DFT results

## Hf2Ru (I4/mmm)
LAK results
density of states within about 0.4 eV of the Fermi level: 0.899 states/eV per atom

## magnesium zinc oxide (MgZn3O4) (Cmcm)
HSE12s results
calculated smallest direct gap: 3.622 eV
lab value: MgZn3O4 (alloy, P63mc): band gap = 3.83 eV (film, optical absorption)

## lanthanum yttrium arsenide (LaY5As6) (C2/m)
DFT (r2SCAN) results
volume: 26 Å³/atom

## titanium palladium silicide (Ti2PdSi2) (P4/mbm)
DFT (r2SCAN) results
lattice constant a: 6.240 Å
lattice constant c: 3.778 Å
density: 5.831 g/cm³
mean distance to the nearest neighbour: 2.450 Å
mean distance from Si to its 9 nearest neighbours: 2.562 Å

## scandium manganese germanide (ScMnGe) (P31m), neutral Sc on the Mn site, 27-atom cell, chemical potentials of the pure elements
DFT (r2SCAN) results
formation energy: -0.2 eV

## Mg2BN2Br (001) (C2/c), 12.2 Å thick film
hybrid DFT (HSE06) results
calculated smallest direct gap: 4.271 eV

## potassium chromium hydride (K3CrH6) (Fm-3m), (110) face, 8.9 Å thick film
DFT (r2SCAN) results
surface energy: 0.4 J/m2

## lithium silver carbide (LiAgC2) (P-6m2), (11-20) face, 3.8 Å thick film
HISS results
ionization potential: 7.4 eV

## Au6In5Bi intermetallic (R32)
PET-OMat-S (machine-learned potential) results
formation energy: -0.2 eV/atom

## hafnium zirconium titanium nitride (Hf2ZrTi3N6) (P3m1), vanadium substitutional on Hf (site 2 of 2), on 1 of 8 sublattice sites
r2SCAN+D3(BJ) results
substitution energy: 1.5 eV

## hafnium titanium telluride (Hf2TiTe9) (P-1)
rVV10 results
volume: 30 Å³/atom

## Sr2AgSn5 intermetallic (I4mm), Ge substitutional on Sn (8-fold site), on 1 of 20 sublattice sites
DFT-PBEsol results
density of states within about 0.4 eV of the Fermi level: 0.421 states/eV per atom